Cu3Au-type TiIr₃ was studied in DFT-r2SCAN, where its density of states within about 0.2 eV of the Fermi energy equals 0.648 states/eV per atom and its ⟨vF⟩ equals 4.949 10⁵ m/s.
Within DFT-PBEsol, B1 zirconium carbide (at 8 GPa) is found to have a density of states within about 0.2 eV of the Fermi energy of 0.150 states/eV per atom, a ⟨vF⟩ of 5.617 10⁵ m/s, a modulus of rigidity (Hill average) of 183.1 GPa, a VRH Young's modulus of 447.5 GPa, a C11 of 567.9 GPa and a C12 of 118.1 GPa. When ZrC (B1, Fm-3m) at ambient pressure is measured, the Young's modulus is 400 GPa. When ZrC (Fm-3m) at ambient pressure is measured, the shear modulus is 162 GPa and the C12 is 100 GPa (roughly, at room temperature, from phonon dispersion curves). When ZrC (rock salt (B1), Fm-3m) at ambient pressure is measured, the C11 is 470 GPa.